Ag2InGaO4 (P-6m2)
functional: MACE-MPA-0 (machine-learned potential)
frequency of the lowest Γ-point optical mode (negative values denote imaginary frequencies): 20.67 cm⁻¹

NaBiZr2O6 (R3)
functional: r²SCAN
frequency of the lowest Γ-point optical mode (negative values denote imaginary frequencies): 107.3 cm⁻¹
direction-averaged optical dielectric constant: 4.765
orientationally averaged refractive index in the long-wavelength limit: 2.183
Δn (ne − no): -0.100

TiO2-II (Pbcn)
functional: GGA-PBE
remark: without LO-TO splitting
highest optical phonon frequency at Γ: 785 cm⁻¹
observed: TiO2 (rutile, P42/mnm): highest zone-centre phonon = 826 cm⁻¹ (Raman)

BiSb (Fm-3m)
functional: TPSS
remark: doubtful
D(E) averaged from about 0.2 eV below to about 0.2 eV above EF: 0.162 states/eV per atom

SrAl2PbO6 (Imm2)
functional: r²SCAN
remark: doubtful: it includes the strain energy of another functional's geometry
ΔHf: -2.61 eV/atom

Ni2TeCS2 (P21), -0.5% (001) biaxial strain
functional: GGA-PBE
theoretical energy gap: 0.00 eV

InAlSb2 (P-4m2)
functional: SevenNet-l3i5 (machine-learned potential)
ΔHf: -0.14 eV/atom

Sn3SiO8 (P2/m)
functional: GGA-PBEsol
conduction-band effective mass: 0.22 m₀

Cd2ZnS3 (I-4m2), uniaxial strain ∥ [100]: +3%
functional: HSE06@PBE
theoretical energy gap: 2.20 eV

Pt3Ni3Sn2 (P-4m2)
functional: RPBE
V/N: 15.3 A^3/atom

PbSi3C2Ge2 (P3m1)
functional: GGA-PBE
ΔHf: 0.19 eV/atom

MnFeV4O12 (C2)
functional: PBE+U
largest on-site spin moment: 4.560 μ_B

Sc2ZrO5 (Cmc21)
functional: MACE-MPA-0 (machine-learned potential)
V/N: 14.0 A^3/atom

WS2, sheet, +2% uniaxial strain in its plane, at right angles to a shortest lattice vector, other dimensions held
functional: HSE06@PBE
theoretical Eg (direct): 2.327 eV

BeSO4 (I-4), -2% uniaxial strain along [110]
functional: GGA-PBEsol
frequency of the lowest Γ-point optical mode (negative values denote imaginary frequencies): 172.4 cm⁻¹
direction-averaged optical dielectric constant: 2.439
orientationally averaged refractive index in the long-wavelength limit: 1.562

InGaP2 (P3m1), ordered, space group P3m1, 25% unlike pairs
functional: LDA
V/N: 22.1 A^3/atom

Nb6GaAl (Pm-3)
functional: PET-OMat-S (machine-learned potential)
ΔHf: -0.18 eV/atom

HfGeO4 (P2/c)
functional: rSCAN
conduction-band effective mass: 0.83 m₀

CuPtAsI (P3m1)
functional: GGA-PBEsol
D(E) averaged from about 0.2 eV below to about 0.2 eV above EF: 0.522 states/eV per atom
average Fermi velocity: 4.459 10⁵ m/s

Rb2S (Fm-3m), on the lattice of K2S
functional: GGA-PBE
Hill shear modulus: 7.87 GPa
Hill Young's modulus EH: 21.63 GPa
C11: 41.88 GPa
C12: 22.03 GPa
C44: 6.73 GPa

AgCuGa2Se4 (I-4), +2% (001) biaxial strain
functional: GGA-PBE
E_strain: 3.575 meV per atom
avg. in-plane stress (+ = tension): 1.175 GPa

In2Al2S5O (C2), uniaxial ε_[100] = +2%, ε⊥ = 0
functional: PET-OMAD-S+D3(BJ) (machine-learned potential)
E_strain: 3.186 meV per atom
uniaxial stress (tension positive): 2.876 GPa

In3B3P5As (P3m1)
functional: PET-OMAD-S (machine-learned potential)
V/N: 18.1 A^3/atom

Al3B5C (Amm2), -3% (001) biaxial strain
functional: GGA-PBE
D(E) averaged from about 0.2 eV below to about 0.2 eV above EF: 0.164 states/eV per atom
E_strain: 21.88 meV per atom
avg. in-plane stress (+ = tension): -13.87 GPa

hafnon (HfSiO4), uniaxial ε_[100] = +3.6%, ε⊥ = 0
functional: GGA-PBE
remark: without LO-TO splitting
highest optical phonon frequency at Γ: 948 cm⁻¹
observed: unstrained HfSiO4 (I41/amd): highest zone-centre phonon = 1018 cm⁻¹ (Raman spectroscopy)

Pb3SnS4 (P4mm)
functional: rev-vdW-DF2
mass density: 7.027 g/cc
average nearest-neighbor distance: 2.821 Å
a-axis lattice constant: 5.050 Å
cell length c: 8.048 Å
mean distance between the sulfur site and the 4 closest atoms: 2.834 Å

MnNiP2S6 (C2)
functional: LDA
remark: without LO-TO splitting
highest optical phonon frequency at Γ: 548 cm⁻¹

SrCd2F6 (P-3m1)
functional: revPBE+D3(BJ)
V/N: 14.7 A^3/atom

LiMn2Te4 (Fd-3m), opposite spins on successive (001) layers
functional: GGA-PBE
D(E) averaged from about 0.4 eV below to about 0.4 eV above EF: 0.492 states/eV per atom
largest on-site spin moment: 3.405 μ_B
energy difference ΔE with respect to the ferromagnetically initialised state: 12.30 meV per Mn atom

Zn5S3SeTe (Imm2)
functional: r²SCAN
conduction-band effective mass: 0.16 m₀

Nb3V3Sn2 (R32), (0001) plane strained biaxially by +1.6%, remaining dimensions unchanged
functional: LDA
average nearest-neighbor distance: 2.627 Å
shortest center-to-vertex distance in the Nb coordination polyhedron: 2.560 Å
longest Nb bond length in the first coordination shell: 3.213 Å

Ga4SeS3 (P3m1), (0001) plane strained biaxially by -2.4%, remaining dimensions unchanged
functional: PBE+D3(BJ)
theoretical Eg (direct): 1.905 eV